r2SCAN+rVV10 gives hexagonal Co2ThH2 in P6/mmm, no. 191 a V/N of 11.0 Å3/atom.
PBEsol predicts that AgPt in P-6m2 has a ΔEf of -0.04 eV per atom.
PBE predicts that zincblende HgTe (+1.6% uniaxial strain parallel to [110]) has a strain energy of 0.996 meV per atom and a tension-positive uniaxial stress of 0.559 GPa.
r2SCAN predicts that monoclinic AlGaTe3 in C2/m, no. 12 (remark: doubtful) has a density of electronic states g(E) within roughly 0.2 eV on either side of the Fermi level of 0.039 states/eV per atom.
PBEsol predicts that orthorhombic Pb6NiCo2Mn3 in Cmmm, no. 65 has a ΔEf of 0.28 eV per atom.
PBE predicts that beta-quartz SiO2 (+0.5% uniaxial strain parallel to [0001]) (remark: without LO-TO splitting) has a highest Γ-point phonon frequency of 1162 cm⁻¹. In the lab, unstrained SiO2 (rutile (stishovite), P42/mnm) shows a highest zone-centre phonon of 967 cm⁻¹ (Raman scattering).
PBE+D3(BJ) predicts that rutile SnO2 (uniaxial [001] strain of +1.6%, laterally clamped) has a strain energy of 3.453 meV per atom and a tension-positive uniaxial stress of 5.845 GPa.
r2SCAN gives HfO2 in P42/nmc (-0.8% uniaxial strain along [100]) a V/N of 11.1 Å3/atom. As measured, unstrained HfO2 (P21/c) has a volume of 11.53 Å³/atom (diffraction).
r2SCAN gives orthorhombic Nb3Ta3Si4 in Amm2, no. 38 ((001) plane strained biaxially by +1.6%, remaining dimensions unchanged) a density of electronic states g(E) within roughly 0.2 eV on either side of the Fermi level of 0.587 states/eV per atom, a strain energy of 11.81 meV per atom and a half-trace of the in-plane stress tensor (compression negative) of 7.283 GPa.
MS2 gives rock-salt HfN in Fm-3m a density of electronic states g(E) within roughly 0.2 eV on either side of the Fermi level of 0.306 states/eV per atom and an average electron speed at the Fermi level of 10.87 10⁵ m/s.
PET-MAD-S 1.6 (machine-learned potential) gives hexagonal BiSbS4 in P-6m2, no. 187 a V/N of 23.5 Å3/atom.
PET-OMAD-S (machine-learned potential) gives SrHfCu8Ge2 in Cmmm a V/N of 14.5 Å3/atom.